Simulation summary

[LDA] rhombohedral Zn4S3Te (R3m, No. 160): calculated band gap = 0.17 eV
[rVV10] trigonal Ge2Bi2S5 (P-3m1, No. 164): elastic tensor component C33 = 54.41 GPa, elastic tensor component C44 = 25.87 GPa, Poisson's ratio (Voigt–Reuss–Hill average) = 0.242
[r2SCAN] rhombohedral InGaAl2N4 (R-3m, No. 166), +2% equibiaxial strain in (0001): energy difference ΔE with respect to the unstrained lattice = 13.68 meV atom⁻¹, ⟨σ∥⟩ (tension positive) = 11.17 GPa
[TM] orthorhombic NbTa2W3 (Amm2, No. 38) (remark: doubtful: it includes the strain energy of another functional's geometry): E_form = -0.06 eV/atom
[PBEsol] LiCdInSe3 (Cm), +1.2% biaxial strain in the (001) plane: calculated band gap = 1.04 eV
[r²SCAN+D3(BJ)+SOC] tetragonal Cu2ScAlSe4 (I-42m, No. 121), +1.5% equibiaxial strain in (001): calculated band gap = 1.33 eV
[vdW-DF3-opt1] orthorhombic Li3PSe4 (Pmn2_1, No. 31) (remark: doubtful: it includes the strain energy of another functional's geometry): E_form = -0.77 eV/atom
[PBEsol] hexagonal HfGe (P6_3/mmc, No. 194), NiAs-type before relaxation (remark: doubtful: two programs disagree under PBEsol): ρ(300 K) = 25.2 μΩ cm [measured: HfGe (Pnma): resistivity = 160 μΩ cm (polycrystal, 293 K, four-probe)]
[HSE06+BSE] trigonal InAlWO6 (P-31c, No. 163): electron–hole binding energy of the lowest direct excitonic state = 0.854 eV, optical gap (lowest bright exciton) = 3.517 eV, refractive index at 589 nm including excitonic effects = 2.252
[LDA] AuAs (P-3m1) (remark: doubtful): ⟨vF⟩ = 7.930 10⁵ m/s
[r²SCAN+rVV10] rhombohedral SnZnS2 (R3m, No. 160), +1.5% (0001) biaxial strain, out-of-plane dimension fixed: energy difference ΔE with respect to the unstrained lattice = 4.066 meV atom⁻¹, ⟨σ∥⟩ (tension positive) = 1.817 GPa
[TASK] monoclinic Cu4SiGeS6 (Cm, No. 8) (remark: doubtful: the gap is so narrow that the bands may be inverted): conduction-band effective mass = 0.42 m₀
[LDA] InAl3P4 (Pmm2): cell volume per atom = 21.1 Å3/atom
[LDA] tetragonal SrNiGe3 (I4mm, No. 107): density of states N(E) averaged over approximately EF ± 0.2 eV = 0.317 states/eV per atom
[r2SCAN] monoclinic InBiO4 (P2/c, No. 13), +3% (001) biaxial strain, out-of-plane dimension fixed (remark: without LO-TO splitting): highest optical phonon frequency at Γ = 608 cm⁻¹
[HSE06] NaPt2Se3 (R-3m): E_form = -0.73 eV/atom
[r2SCAN] tetragonal Nb2WMo (P4mm, No. 99): cell volume per atom = 16.7 Å3/atom
[PBEsol] cubic Ag3SeO4F (P-43m, No. 215): polycrystalline P-wave velocity = 3.537 km/s, transverse wave speed cT in a polycrystalline solid = 0.718 km/s, elastic-constant Debye temperature TD = 100.4 K
[PET-MAD-S 1.6 (machine-learned potential)] trigonal Hf2TiSnC4 (P3m1, No. 156): elastic tensor component C44 = 63.47 GPa, Poisson's ratio (Voigt–Reuss–Hill average) = 0.336, polycrystalline P-wave velocity = 5.175 km/s, transverse wave speed cT in a polycrystalline solid = 2.573 km/s, elastic-constant Debye temperature TD = 347.8 K
[WC] tetragonal Rb2AuH5 (I4mm, No. 107), +3.6% (001) biaxial strain, out-of-plane dimension fixed: energy difference ΔE with respect to the unstrained lattice = 5.205 meV atom⁻¹, ⟨σ∥⟩ (tension positive) = 1.110 GPa
[PBEsol0] rhombohedral Pb3SnO6 (R-3, No. 148), at 6 GPa: lowest zone-centre optic mode frequency (negative when imaginary) = 52.20 cm⁻¹
[PBEsol+DMFT] cubic Y2NiZn (Fm-3m, No. 225): calculated band gap = 0.00 eV
[r2SCAN] triclinic AuInTe2 (P1, No. 1), -0.8% equibiaxial strain in (001): energy difference ΔE with respect to the unstrained lattice = 0.743 meV atom⁻¹, ⟨σ∥⟩ (tension positive) = -0.454 GPa
[MVS] tetragonal MgSn2GeO4 (I4mm, No. 107): calculated band gap = 1.57 eV